Calculated properties

Crystal, Symmetry, Case, experiment, Theory, Volume [Å³ per atom]
rock-salt InSe, Fm-3m, -, -, r2SCAN-L, 25.6
AlPO4, P2/c, -, AlPO4 (P3121): volume = 12.89 Å³/atom (diffraction), r2SCAN, 7.9
trigonal TiSi5C6, P3m1, -, -, GFN1-xTB (tight binding), 11.3
LiSr2AgO4, P4/mmm, -1.5% uniaxial strain along [001], -, HSE06, 13.6